At the r2SCAN meta-GGA level, CeNi2Al3 (P6/mmm) shows an energy of formation of -0.62 eV/atom.
According to HSE06+D3, mullite-type Bi2Fe4O9 (remark: D3 may have made this false) has an energy of formation of -1.59 eV/atom.
According to HSE06, corrected for spin-orbit coupling, Ba4Ga4SnSe12 (P-42_1c) has an energy of formation of -1.35 eV/atom.
According to BEEF-vdW, URu2Si2 (I4/mmm) has an energy of formation of -0.74 eV/atom.
At the vdW-DF3-opt2 level, Na3Sn2ClF6 (R-3c) shows an energy of formation of -2.50 eV/atom.
According to revTPSS, pyrophanite (MnTiO3) has an energy of formation of -2.46 eV/atom. In experiments on it, the formation enthalpy is -2.817 eV/atom (298 K, Kubaschewski's thermochemical tables).
At the vdW-DF-cx level, IrSi3 (P63mc) shows an energy of formation of 0.09 eV/atom.
According to r²SCANh, trirutile ZnSb2O6 has an energy of formation of -1.61 eV/atom.
According to r2SCAN meta-GGA, TlAgTe2 (I-4m2) has an energy of formation of -0.05 eV/atom. Experiment gives TlAgTe2 (I-4m2) a formation enthalpy of -62.1 kJ/mol (298 K, EMF).
At the r²SCAN+rVV10, corrected for spin-orbit coupling level, A15 Zr3Au (Pm-3n) shows an energy of formation of -0.41 eV/atom.
At the vdW-DF3-opt2 level, chalcostibite CuSbS2 shows an energy of formation of -0.30 eV/atom. Experiment gives it a formation enthalpy of -127 kJ/mol (at 298 K, by electromotive force measurements).
According to vdW-DF2, alpha-Na2MoO4 has an energy of formation of -2.42 eV/atom. In the lab, it shows a formation enthalpy of -1469 kJ/mol (298 K, Barin's thermochemical tables).
At the r2SCAN meta-GGA level, chalcopyrite CdGeP2 (I-42d) shows an energy of formation of -0.17 eV/atom. In experiments on it, the formation enthalpy is -97.2 kJ/mol, or -0.252 eV/atom.
According to optB88-vdW, EuIr2Si2 (I4/mmm) has an energy of formation of -0.95 eV/atom.
At the vdW-DF2 level, CsHoZnTe3 (Cmcm) shows an energy of formation of -1.15 eV/atom.
At the RPA level, LaIr3 (R-3m) (on the r2SCAN structure) shows an energy of formation of -0.50 eV/atom.
According to rVV10, A15 Mo3Ga has an energy of formation of -0.12 eV/atom. Experiment gives it a formation enthalpy of -0.172 eV/atom (powder, high-temperature direct synthesis calorimetry).
According to r2SCAN meta-GGA, SrZrO3 (Pnma) has an energy of formation of -3.60 eV/atom. When it is measured, the formation enthalpy is -1778.2 kJ/mol (298 K).
According to PET-OMat (a learned potential that was trained on PBE), at its own relaxed structure and not DFT's, Pd2TiIn (Fm-3m) has an energy of formation of -0.57 eV/atom.
According to DFT-LDA, B6P (R-3m) has an energy of formation of -0.30 eV/atom. As measured, it has a formation enthalpy of -129.7 kJ/mol, or -0.19204 eV/atom (298 K, from white phosphorus; uncertainty up to 25 kcal/mol; assumed Debye temperature used, vapour equilibrium).
According to PBE+D3, rock-salt CsH (Fm-3m) has an energy of formation of -0.22 eV/atom. Experimentally, it has a formation enthalpy of -54.2 kJ/mol (rock-salt, 298 K).
According to vdW-DF3-opt2, rock-salt RbBr (Fm-3m) has an energy of formation of -1.80 eV/atom. In experiments on RbBr (Fm-3m), the formation enthalpy is -389.2 kJ/mol (298 K, thermochemical table).
At the r2SCAN meta-GGA level, BaFeSi4O10 (P4/ncc) shows an energy of formation of -2.89 eV/atom.
At the B3LYP level, C15 NbCr2 (Fd-3m) shows an energy of formation of 0.52 eV/atom. As measured, it has a formation enthalpy of -20.9 kJ/mol (cubic, 298 K).